Calculated properties

At the HSE level, LaGaSe2 in P21 shows a calculated min. direct gap of 1.257 eV, a hole conductivity effective mass (directional harmonic mean) of 0.545 m_e, a Voigt–Reuss–Hill shear modulus of 35.41 GPa, a Young's modulus E in the Hill approximation of 87.04 GPa, a Poisson's ratio (Hill) of 0.229 and an aggregate compressional wave velocity V_P of 4.072 km/s.

According to DFT-LDA, SnAu₂In₂ in P3̄m1, no. 164 (remark: doubtful: it includes the strain energy of another functional's geometry) has an E_form of -0.1 eV per atom.

According to GGA-PBEsol, NaKRbP in P6₃mc, no. 186 has a lowest optical phonon frequency at Γ (imaginary shown as negative) of 52.82 cm-1.

At the DSH level, ZnHgSeS in Cc, no. 9 (-2.4% [010] uniaxial strain) shows a calculated band gap E_g of 1.6 eV.

According to BEEF-vdW, Al₄In₂N₅P in P3m1, no. 156 has a calculated band gap E_g of 0.0 eV.

At the r2SCAN+rVV10 level, BiSBr in P3m1, no. 156 shows an E_form of -0.7 eV per atom. Measurements on BiSBr (Pnma) find a formation enthalpy of -168 kJ/mol (give or take 0.02, at 298 K, from decomposition pressures).

At the mBEEF level, Cd4SSe2Te in Pmm2 shows a calculated min. direct gap of 1.089 eV.

At the GGA-PBEsol level, PdKNaC₂ in P3m1, no. 156 shows a V/N of 21 Å^3/atom.

At the r2SCAN+rVV10 level, HfSiC₂ in P6₃mc, no. 186 shows a hole conductivity effective mass (directional harmonic mean) of 0.496 m_e.

According to rSCAN, CuScSi in P6₃/mmc, no. 194 (-1.6% (0001) biaxial strain) has an electronic density of states near the Fermi level (within about 0.2 eV) of 0.415 states/eV per atom, a total energy per atom referenced to zero strain of 6.579 meV/atom and an average in-plane stress (tensile positive) of -3.939 GPa.

According to DFT-LDA, Ni4CdSb in C2/m (remark: doubtful) has a V/N of 13 Å^3/atom.

According to GGA-PBEsol, MoTa₃As₄ in C2, no. 5 has a lowest optical phonon frequency at Γ (imaginary shown as negative) of 104.0 cm-1.

At the r²SCAN level, CuBeF₄ in P2₁/c, no. 14 (remark: doubtful) shows a hole conductivity effective mass (directional harmonic mean) of 4.827 m_e.

According to PET-OMAD-S (machine-learned potential), Cs2SrCdCl6 in Fm-3m has a B_0 of 28 GPa.

According to HSE, Hf₅NbC₆ in P3̄m1, no. 164 has an electronic density of states near the Fermi level (within about 0.4 eV) of 0.157 states/eV per atom.

At the HSE level, BiSr₄As in Cmcm, no. 63 shows an E_form of -0.9 eV per atom.

According to DD-r2SCANH, Ga₂Li₂S₃Se in C2, no. 5 has a calculated min. direct gap of 4.658 eV.

At the GGA-PBEsol level, Cd5SSe4 in R3m shows an E_form of -0.6 eV per atom.

At the B3PW91 level, Cd₃MgS₄ in P4̄3m, no. 215 shows a calculated min. direct gap of 2.988 eV.

At the SCAN0 level, Ga₂Ag₂Se₃Te in C2, no. 5 shows a calculated min. direct gap of 2.099 eV.

At the r2SCAN+D3(BJ) level, HfSnSe2Te2 in P-3m1 shows an E_form of -0.7 eV per atom.

At the LAK level, CaCo2SiGe in I4mm shows a V/N of 16 Å^3/atom.

According to r²SCAN, RbCsGeCl₄ in I4mm, no. 107 (+2% [110] uniaxial strain) (remark: doubtful: two programs disagree under PBEsol) has a lowest optical phonon frequency at Γ (imaginary shown as negative) of -123.9 cm-1.

According to GGA-PBEsol, TiBaP₂ in R3̄m, no. 166 has a V/N of 22 Å^3/atom.

According to optB88-vdW, Ru₅Ta in P6̄2m, no. 189 has a V/N of 15 Å^3/atom.

According to GGA-PBEsol, MgCaS₂ in P4/mmm, no. 123 has an aggregate compressional wave velocity V_P of 6.971 km/s, a S-wave velocity of the polycrystalline material of 4.147 km/s and a Θ_D (elastic) of 502.7 K.

At the GGA-PBEsol level, AuAgK₂Cs₂Sb₂ in P1̄, no. 2 (remark: doubtful) shows an ε(0) of 13.

According to GGA-PBEsol, Ga₄CdSb₄Se in R3m, no. 160 (remark: without LO-TO splitting) has a highest Γ-point phonon frequency of 237 cm-1.

According to SevenNet-l3i5 (machine-learned potential), MnRu₃La₂ in R3̄m, no. 166 has a lowest optical phonon frequency at Γ (imaginary shown as negative) of -93.67 cm-1.

According to HSE12s, CaAuZn3 in I4mm has a lowest optical phonon frequency at Γ (imaginary shown as negative) of 75.76 cm-1.

At the r2SCAN+rVV10 level, CoCr₂ in Fd3̄m, no. 227 (-0.5% (111) biaxial strain) shows a total energy per atom referenced to zero strain of 0.795 meV/atom and an average in-plane stress (tensile positive) of -2.285 GPa.

According to PBEsol+D3, BaSrTe2 in R-3m (+3% uniaxial strain along [11-20]) has a lowest optical phonon frequency at Γ (imaginary shown as negative) of 82.64 cm-1.